Formula  Symmetry  Case  Theory  Result  observed
Ba3 O1 P2 Zn1  P4/mmm  -  r²SCAN  energy of formation -1.4 eV/atom  -
wurtzite-kesterite Ag2ZnSiS4  -  +3% [010] uniaxial strain, lateral dimensions fixed  HSE  calculated band gap 2.9 eV  unstrained Ag2ZnSiS4 (monoclinic, Pc): band gap 3.28 eV (direct)
KSrSb  P63/mmc  -  SCAN+rVV10  energy of formation -0.9 eV/atom  -
K1 Rh1 Se2  R-3m  +2% uniaxial strain parallel to [0001]  GGA-PBEsol  hole mass (harmonic mean over directions) 1.202 m_e; energy relative to the unstrained cell 1.325 meV/atom; uniaxial stress, positive in tension 1.033 GPa  -
tetragonal lanthanum vanadate  I41/amd  +2.25% biaxial strain parallel to (001)  GGA-PBEsol  volume 15 Å³/atom  unstrained LaVO4 (P21/c): volume 13.91 Å³/atom (diffraction)
Mo4 S5 Se2 Te1  Cm  -  r2SCAN+rVV10  shear modulus (Hill average) 27.84 GPa; Young's modulus (Hill average) 68.78 GPa; Poisson's ratio (Hill average) 0.235  -
La1 N4 Rb2 Re1  I-4  -  HSE  mean electron mass 0.65 m_e  -
Al2 Ga2 S1 Se3  P3m1  -  rev-vdW-DF2  volume 24 Å³/atom  -
Al1 Pd7  P-1  -  HSE  calculated band gap 0.0 eV  -
La3Rh2CdGa2  Amm2  on the lattice of La3Rh2InGa2  DFT-LDA  density of states within about 0.2 eV of the Fermi level 0.795 states/eV per atom  -
Fe2 Pd7  P-62m  -  r²SCAN  density 10.86 g/cm³; mean distance to the nearest neighbour 2.628 Å; lattice constant a 7.455 Å; lattice constant c 2.721 Å; mean distance from the Pd site to its first shell of neighbours 2.762 Å  -
K2 S6 Ta1 Zr1  Fm-3m  -  MACE-MPA-0 (machine-learned potential)  lowest optical phonon at the zone centre (negative if imaginary) -57.49 cm⁻¹  -
Co4 Ga1  I4/m  FM state  GGA-PBEsol  lattice constant a 5.551 Å; lattice constant c 3.522 Å; density 9.347 g/cm³; mean distance to the nearest neighbour 2.436 Å  -
Ge6 Nb1 V2  C222  -  PBEsol+DMFT  largest lasting moment of a d shell in the paramagnet 0.322 μB; largest instantaneous moment of a d shell 1.919 μB; mass enhancement of the quasiparticles 1.256  -
As1 La1 Pt5  P4/mmm  -  PET-OMat-S (machine-learned potential)  shear modulus (Hill average) 35.36 GPa; Young's modulus (Hill average) 98.39 GPa; elastic constant C11 195.2 GPa; elastic constant C12 139.6 GPa; elastic constant C13 124.6 GPa; elastic constant C33 193.1 GPa  -
C3H3N7S3  P-1  -  r2SCAN+D3(BJ)  lattice constant a 5.112 Å; lattice constant c 10.04 Å; density 1.789 g/cm³; mean distance to the nearest neighbour 1.298 Å  -